Simulation summary

WO₂Cl₂ (Pmc2₁, no. 26), (100) plane strained biaxially by -3%
functional: HSE06
calculated band gap: 2.5 eV
experiment: unstrained WO2Cl2 (Cc): band gap = 2.8 eV (UV-vis diffuse reflectance)

Cs₂Li₄PSb (Pmm2, no. 25)
functional: PET-MAD-S 1.6 (machine-learned potential)
wavenumber of the lowest-lying optical phonon at the Brillouin zone centre (negative if imaginary): 35.38 cm⁻¹

PdS₂Cl₆ (P1̄, no. 2), at p = 3 GPa
functional: r2SCAN+D3(BJ)
remark: doubtful: it relaxed to a cell whose proportions differ from the given one's by over 8%
wavenumber of the lowest-lying optical phonon at the Brillouin zone centre (negative if imaginary): 64.38 cm⁻¹

Y₂ZrN₃ (C2/m, no. 12)
functional: HSEsol
calculated band gap: 0.0 eV